Simulation summary

- RhGa3 (P42/mnm): PET-MAD (a learned potential that was trained on r2SCAN), at its own relaxed structure and not DFT's formation enthalpy -0.4 eV per atom [measured: formation enthalpy -179 kJ/mol (by direct synthesis calorimetry)]
- orthorhombic BaI2 (Pnma): revPBE+D3 formation enthalpy -1.9 eV per atom [measured: formation enthalpy -605.5 kJ/mol (298.15 K, solution calorimetry)]
- beta-cadmium tellurite: LAK formation enthalpy -1.4 eV per atom [measured: CdTeO3 (phase not stated): formation enthalpy -645.6 kJ/mol (crystalline)]
- tetragonal CsAuCl3 perovskite: HSE06, corrected for spin-orbit coupling formation enthalpy -1.1 eV per atom
- dicalcium cuprate (Immm, no. 71): rVV10 formation enthalpy -2.4 eV per atom
- C15 YIr2 (Fd-3m): vdW-DF-cx formation enthalpy -0.8 eV per atom [measured: formation enthalpy -178 kJ/mol (give or take 0.029, by direct-synthesis calorimetry)]
- HgCdSBr (Cmmm, no. 65): optB88-vdW formation enthalpy -0.3 eV per atom
- C15 HoIr2: r2SCAN0 formation enthalpy -1.0 eV per atom
- monoclinic thallium gallium diselenide (C2/c, no. 15): vdW-DF-cx (remark: it relaxed far from the starting structure) formation enthalpy -0.5 eV per atom
- CoCO3 (R-3c): PBE0 formation enthalpy -1.5 eV per atom [measured: formation enthalpy -172.7 kcal/mol (298 K)]
- Cs2Cd3Te4 (Ibam, no. 72): AM05 formation enthalpy -0.7 eV per atom
- Ba2V4Te3O18 (C2/c, no. 15): DFT (r2SCAN) formation enthalpy -2.3 eV per atom
- sodium indate (R-3m, no. 166): DFT-PBEsol formation enthalpy -1.7 eV per atom
- γ-indium monoselenide (R3m, no. 160): hybrid DFT (HSE06) formation enthalpy -0.6 eV per atom [measured: formation enthalpy -118 kJ/mol (rhombohedral, 298 K)]
- Ti5Ge3 (P63/mcm, no. 193): DFT-PBE formation enthalpy -0.7 eV per atom [measured: formation enthalpy -558.4 kJ/mol, or -0.7234 eV/atom (powder, 298 K, Knudsen effusion mass spectrometry)]
- CuAlTe2 (I-42d): r2SCAN+D3 formation enthalpy -0.4 eV per atom